| crystal | symmetry | system | theory | remark | result | observed |
|---|---|---|---|---|---|---|
| rhombohedral Sn3S4 | R-3m | - | r2SCAN+rVV10 | - | volume 23.5 Å³ per atom | - |
| cubic BaSrNiWO6(111) surface | F-43m | - | r2SCAN+U | - | surface energy 1.17 J/m² | - |
| SrPtIn4 | Cmcm | - | r2SCAN+rVV10 | - | theoretical band gap 0.00 eV | - |
| monoclinic K2Si2O5 | C2/c | - | r2SCAN | - | energy of formation -2.73 eV per atom | K2Si2O5 (phase not stated): formation enthalpy = -2508.7 kJ/mol, or -2.889 eV/atom (298 K) |
| monoclinic Sc31GaO32(O2)16 | Cm | - | HSE06 | - | theoretical band gap 5.28 eV | - |
| cubic Mn2FeCo | F-43m | - | r2SCAN | the magnetic order is undecided | net moment 1.08 μB per atom | - |
| TiSCl | Pmmn | - | r2SCAN+rVV10 | - | exfoliation energy 17.8 meV/Å² | - |
| BaNb2O6 | Pbam | - | a search for surface states (r2SCAN) | may differ on a face or cut of like energy | theoretical reach of empty surface states into the gap 0.05 eV; theoretical reach of filled surface states into the gap 0.07 eV; theoretical part of the gap that surface states fill 0.12 eV | - |
| monoclinic Tl3GdI6 | C2 | - | r2SCAN+U, at the ground state's structure | - | estimated depth of Ce³⁺'s 5d level below the conduction band 0.71 eV | - |
| orthorhombic Hf4BN2 | Cmcm | - | r2SCAN | - | density 13.15 g/cm³; energy above competing phases 55 meV/atom; cohesive energy 7.28 eV/atom; states at Fermi level 0.28 per eV per atom | - |
| rhombohedral Hf12Mo4C15F | R3m | spin-unpolarized | r2SCAN | - | density 11.76 g/cm³; cohesive energy 7.58 eV/atom; states at Fermi level 0.214 per eV per atom | - |
| hexagonal Rh2Ta9S6(10-10) surface | P-62m | - | BEEF-vdW, on RPBE's structures | - | adsorption energy of H by BEEF-vdW -0.88 eV | - |
| orthorhombic Ba3VAs3O | Pnma | - | r2SCAN+rVV10 | - | volume 30.0 Å³ per atom | - |
| hexagonal Na3Ba3Au2 | P-62m | - | r2SCAN | - | energy of formation -0.40 eV per atom | - |
| zincblende PbTe | - | spin-unpolarized | HSEsol | - | volume 46.7 Å³ per atom | PbTe (Fm-3m): volume = 29.18 Å³/atom (diffraction) |
| hexagonal DyCuIn(11-21) surface | P-62m | - | the study of adsorption in BEEF-vdW (on RPBE's structures) | - | spread of the adsorption energy of OH over BEEF-vdW's ensemble 0.26 eV; spread of the adsorption energy of Cl over BEEF-vdW's ensemble 0.17 eV; spread of the adsorption energy of Cl less that of OH over BEEF-vdW's ensemble 0.13 eV | - |
| cubic CsAlO2 | Fd-3m | - | r2SCAN+rVV10 | - | density 4.80 g/cm³; energy above competing phases -167 meV/atom; cohesive energy 5.40 eV/atom | - |
| tetragonal AcMg2Si2 | P4/mmm | - | r2SCAN | - | theoretical band gap 0.00 eV | - |
| CaB2C6 | Cmmm | - | r2SCAN | - | bulk modulus 138 GPa | - |
| orthorhombic Mg3Pd3Zn2 | Immm | - | r2SCAN+rVV10 | - | shear modulus 45 GPa; Young's modulus 119 GPa | - |
| monoclinic Pb7AlTi8O24 | Cm | - | B3LYP | - | largest atomic moment 0.59 μB; magnetisation 0.00 T | - |
| orthorhombic AgB3O5 | Pna21 | - | r2SCAN | - | shear modulus 59 GPa; Young's modulus 153 GPa | - |
| orthorhombic BiInO4 | Cmmm | - | HSE06 with spin-orbit coupling where it matters, at 300 K | - | density-of-states mass of the electrons in HSE06 0.15 mₑ | - |
| monoclinic K2Pd3P2 | P21/c | - | r2SCAN | - | volume 22.2 Å³ per atom | - |
| monoclinic Sm2HgO4(001) surface | C2/m | - | r2SCAN | 4f levels left out | ionization potential 6.24 eV | - |
| rhombohedral Ba3Lu4O9 | R32 | - | r2SCAN+rVV10 | - | density 8.16 g/cm³; energy above competing phases 8 meV/atom; cohesive energy 6.71 eV/atom | - |
| antimonselite (Sb2Se3) | - | - | a fit to the RPA's screening (on r2SCAN's bands) | - | inverse range of the screening 1.18 Å⁻¹ | - |
| trigonal Sr2Bi2Se5 | P-3m1 | - | r2SCAN+rVV10 | - | net moment 0.00 μB per atom | - |
| ThNi2 | P6/mmm | (10-11) surface, no spin | r2SCAN | - | work function 3.31 eV | - |
| MgAl2Se2S2 | R-3m | - | evGW0 | - | theoretical band gap 4.29 eV | - |
| tetragonal LaGdO2 | I41/amd | - | r2SCAN | - | energy of formation -2.98 eV per atom | - |
| rhombohedral GaAlAsP | R3m | - | r2SCAN+rVV10 | - | density 3.93 g/cm³; energy above competing phases 32 meV/atom; cohesive energy 3.90 eV/atom | - |